{"formula": "monoclinic Sr₂CaI₆", "sg": "C2/m", "xc": "LDA", "theoretical minimum direct band gap [eV]": 3.640}
{"formula": "BaAl2Te4", "sg": "P4/nbm", "case": "(101) surface, 7.8 Å film", "xc": "HISS", "theoretical minimum direct band gap [eV]": 2.919}
{"formula": "trigonal CaMg₅As₄", "sg": "P3̄m1", "case": "(112̄0)-oriented surface, film thickness 6.4 Å", "xc": "HISS", "theoretical minimum direct band gap [eV]": 1.513}
{"formula": "GaAs", "sg": "P42/mnm", "case": "(100) surface, 10.4 Å film", "xc": "SCAN+rVV10", "theoretical minimum direct band gap [eV]": 1.127, "measured": "bulk GaAs (cubic, F-43m): band gap 1.4 eV (298 K)"}
{"formula": "orthorhombic BaZnSe₂", "sg": "Pnma", "case": "(0 0 1)-oriented surface, film thickness 7.6 Å", "xc": "HSE", "theoretical minimum direct band gap [eV]": 2.640}
{"formula": "ScAlN2", "case": "(001) film, about 8 Å thick ({100} on the underlying cubic axes), with In for the outermost Sc", "xc": "HSE12", "theoretical minimum direct band gap [eV]": 2.386}
{"formula": "monoclinic Hf₂S₃Se", "sg": "P2₁/m", "case": "2D sheet, 1-layer", "xc": "HSE06+D3", "theoretical minimum direct band gap [eV]": 1.772}
{"formula": "rhombohedral lead hafnium oxide", "sg": "R3̄", "case": "(112̄0)-oriented surface, film thickness 11.3 Å", "xc": "r²SCAN", "theoretical minimum direct band gap [eV]": 3.881, "measured": "bulk PbHfO3 (perovskite, Pbam): band gap 3.4 eV (optical measurement)"}
{"formula": "orthorhombic CsO₂Cl", "sg": "Cmcm", "case": "(1 0 0)-oriented surface, film thickness 16.2 Å", "xc": "HSE", "theoretical minimum direct band gap [eV]": 4.197}
{"formula": "perovskite LuGaO3", "sg": "Pnma", "xc": "HISS", "theoretical minimum direct band gap [eV]": 6.786}
{"formula": "rhombohedral Al₅PAsSb₃", "sg": "R3m", "case": "(112̄0)-oriented surface, film thickness 8.4 Å", "xc": "HSE12", "theoretical minimum direct band gap [eV]": 1.980}
{"formula": "monoclinic lanthanum yttrium sulfide", "sg": "P2₁/m", "case": "(0 0 1)-oriented surface, film thickness 15.6 Å", "xc": "r²SCAN", "theoretical minimum direct band gap [eV]": 1.554}
{"formula": "MgHg2S3", "sg": "Cmc21", "case": "(100) surface, 6.1 Å film", "xc": "HSE", "theoretical minimum direct band gap [eV]": 3.044}
{"formula": "tetragonal LaCoSb₂", "sg": "P4/nmm", "case": "(1 0 0)-oriented surface, film thickness 4.3 Å", "xc": "GGA-PBEsol", "theoretical minimum direct band gap [eV]": 0.169}
{"formula": "monoclinic Ga₄TeSeS₂", "sg": "Pm", "xc": "HSE06+D3", "theoretical minimum direct band gap [eV]": 1.905}
{"formula": "monoclinic Hf₂ZrTiSe₈", "sg": "C2/m", "case": "2D sheet, 1-layer", "xc": "rev-vdW-DF2", "theoretical minimum direct band gap [eV]": 0.158}
{"formula": "monoclinic TiSn₃S₈", "sg": "P2/m", "case": "2D sheet, 2 monolayers", "xc": "N12-SX", "theoretical minimum direct band gap [eV]": 1.926}
{"formula": "wolframite indium orthoniobate", "case": "(0 1 0)-oriented surface, film thickness 11.6 Å", "xc": "r²SCAN", "theoretical minimum direct band gap [eV]": 3.779}
{"formula": "trigonal K₃Na₃Bi₂", "sg": "P3m1", "case": "(112̄0)-oriented surface, film thickness 11.3 Å", "xc": "HSE", "theoretical minimum direct band gap [eV]": 0.593}
{"formula": "tetragonal MgZnS₂", "sg": "I4̄2d", "case": "(1 1 0)-oriented surface, film thickness 9.8 Å", "xc": "HSE", "theoretical minimum direct band gap [eV]": 3.979}
{"formula": "orthorhombic antimony sesquioxide", "sg": "Pccn", "xc": "r²SCAN", "theoretical minimum direct band gap [eV]": 2.503, "measured": "optical gap 3.3 eV (orthorhombic)"}
{"formula": "trigonal BaMg₂FeH₈", "sg": "P3̄m1", "xc": "HISS", "theoretical minimum direct band gap [eV]": 4.519}
{"formula": "monoclinic zirconium(IV) oxide", "case": "(1 1 0)-oriented surface, film thickness 3.6 Å", "xc": "HISS", "theoretical minimum direct band gap [eV]": 6.207, "measured": "bulk ZrO2 (monoclinic, P21/c): smallest direct gap 5.3 eV (electron energy loss spectroscopy)"}
{"formula": "double perovskite Sr₂ScSbO₆", "sg": "P2₁/c", "xc": "HSE12s", "theoretical minimum direct band gap [eV]": 6.230}
{"formula": "tetragonal Sr₂ZnO₂I₂", "sg": "I4/mmm", "case": "2D sheet, 3 monolayers", "xc": "rVV10", "theoretical minimum direct band gap [eV]": 2.429}
{"formula": "Al3B2As5", "sg": "R3m", "case": "(11-20) surface, 5.6 Å film", "xc": "rev-vdW-DF2", "theoretical minimum direct band gap [eV]": 0.216}
{"formula": "hexagonal calcium zinc oxysulfide", "sg": "P6₃mc", "xc": "HSEsol", "theoretical minimum direct band gap [eV]": 3.826, "measured": "band gap 3.7 eV (experimental value quoted from Sambrook et al. 2007)"}
{"formula": "tetragonal C3A", "sg": "I4/mmm", "xc": "HISS", "theoretical minimum direct band gap [eV]": 5.213, "reciprocal of the direction-averaged inverse hole effective mass [m_0]": 0.993}
{"formula": "tetragonal BeZnS₂", "sg": "I4̄2d", "xc": "r²SCAN", "theoretical minimum direct band gap [eV]": 3.577}
{"formula": "orthorhombic potassium tin tribromide", "sg": "Cmcm", "case": "(1 0 0)-oriented surface, film thickness 4.3 Å", "xc": "HISS", "theoretical minimum direct band gap [eV]": 3.373}
{"formula": "monoclinic Cd₄ZnS₃Se₂", "sg": "Cm", "case": "(0 1 0)-oriented surface, film thickness 8.2 Å", "xc": "HSE03", "theoretical minimum direct band gap [eV]": 2.409}
{"formula": "pyroxene-type BiGaO₃", "case": "(0 0 1)-oriented surface, film thickness 5.0 Å", "xc": "HISS", "theoretical minimum direct band gap [eV]": 4.262}